Q: What does RPA@r2SCAN give for In1 Ni1 Pd3 Sb1 in #156?
A: The formation energy is -0.38 eV/atom.

Q: What does HSE06+D3 give for Ne in #229 (+2% (001) biaxial strain) (remark: doubtful: two programs disagree under rVV10)?
A: The volume is 18.1 Å³/atom.

Task: estimate the WC result for Mg2 O4 Sn1 Zn1 in #12.
Answer: electron effective mass 0.57 m_e

Task: estimate the HISS+SOC result for Cu1 Nb8 Ni3 in #12.
Answer: computed band gap 0.00 eV

Task: estimate the r²SCAN result for Ir5 Pd1 in #65.
Answer: density 20.53 g/cm³, mean distance to the nearest neighbour 2.687 Å, lattice constant a 3.855 Å, lattice constant b 11.62 Å, lattice constant c 3.854 Å and mean distance from the Pd site to its 12 nearest neighbours 2.748 Å

Task: estimate the r²SCAN result for Nb2CoNi3 in Cmmm.
Answer: density 9.163 g/cm³, mean distance to the nearest neighbour 2.536 Å, lattice constant a 3.593 Å, lattice constant b 11.28 Å, lattice constant c 3.762 Å and mean distance from the Ni site to its 12 nearest neighbours 2.622 Å

Task: estimate the HSE06 result for Cd6 S5 Te1 in #146.
Answer: volume 27.0 Å³/atom

Q: What does LDA give for Co1 La1 Pb1 in #129 (remark: without LO-TO splitting)?
A: The highest zone-center phonon is 176 cm-1.

Q: What does r²SCAN give for Cu2HgSnS2Se2 in P1 (at 4 GPa)?
A: The volume is 21.7 Å³/atom.

Task: estimate the WC result for B1 Cu2 Pd6 in #225.
Answer: volume 13.6 Å³/atom

Task: estimate the HSE06 result for Al7 Fe2 Ni1 Ru4 in #12.
Answer: computed band gap 0.00 eV

Task: estimate the r²SCAN result for Cs3GaF6 in I4/mmm.
Answer: formation energy -2.99 eV/atom

Q: What does rVV10 give for Pt1 S3 Se1 Ta1 in #156?
A: The bulk modulus is 48 GPa.

Task: estimate the PET-OMAD-S (machine-learned potential) result for Pd6AlSb in Amm2.
Answer: transverse speed of sound in a polycrystal 2.447 km/s and elastic Debye temperature 331.2 K

Q: What does PBEsol give for C3 Si7 in #8?
A: The density of states within about 0.2 eV of the Fermi level is 0.126 states/eV per atom.

Q: What does PBEsol give for Li3 Nb1 O4 in #13?
A: The lowest optical phonon at the zone centre (negative if imaginary) is 111.6 cm⁻¹.

Task: estimate the TM result for Hg6 S2 Se1 Te3 in #12.
Answer: density of states within about 0.4 eV of the Fermi level 0.470 states/eV per atom

Q: What does LDA give for Co1 Pd3 in #129?
A: The magnetic moment is 0.56 μB/atom.
As measured, Co1 Pd3 (phase not stated) has a saturation moment per atom of 0.84 μB.

Task: estimate the PBEsol result for BeHgGe2P4 in Ama2.
Answer: volume 19.6 Å³/atom

Task: estimate the MACE-MPA-0 (machine-learned potential) result for MgHg3SeSTe2 in Cm (remark: without LO-TO splitting).
Answer: highest zone-center phonon 262 cm-1

Task: estimate the PBEsol result for alpha-CTa2 (at 5 GPa).
Answer: volume 13.4 Å³/atom
In the lab, CTa2 (P-3m1) at ambient pressure shows a volume of 13.77 Å³/atom (293 K, diffraction).

Task: estimate the r2SCAN+rVV10 result for Br1 Cl1 F1 H3 Si1 in #62 (remark: doubtful).
Answer: hole mass (harmonic mean over directions) 3.245 m_e

Q: What does r2SCANh give for F4 Mn1 Zn1 in #30 (remark: not the ground state)?
A: The largest spin moment on one atom is 4.441 μB.

Q: What does HSE12 give for Al1 Fe14 Pb1 in #65?
A: The magnetic moment is 2.46 μB/atom.

Task: estimate the vdW-DF-cx result for Mo1 N2 Ta3 in #164 (ordered, space group P-3m1, 25% unlike pairs).
Answer: density of states within about 0.4 eV of the Fermi level 0.534 states/eV per atom

Task: estimate the HSE06 result for ordered Cs0.5K0.5GeAs in #156.
Answer: computed smallest direct gap 0.651 eV and median energy of the optical transitions 3.684 eV

Q: What does LDA give for C15 PuPt2?
A: The magnetic moment is 1.70 μB/atom.

Task: estimate the HSEsol result for Rh3 W1 in #139.
Answer: bulk modulus 346 GPa

Q: What does r²SCAN give for NaCl-type PuSb?
A: The formation energy is -1.05 eV/atom.
When it is measured, the formation enthalpy is -0.77732 eV/atom (298 K).

Q: What does HISS give for RuN3O3Br in P63mc?
A: The computed band gap is 2.53 eV.

Q: What does PBEsol give for Co1 Ni6 Si7 in #123?
A: The lattice constant a is 2.781 Å, the lattice constant c is 19.76 Å, the density is 6.603 g/cm³ and the mean distance to the nearest neighbour is 2.409 Å.

Q: What does PBE0-1/3 give for As2 Cd2 O7 in #2 (lattice parameters set to Mg2As2O7 values)?
A: The computed smallest direct gap is 5.421 eV and the median energy of the optical transitions is 13.42 eV.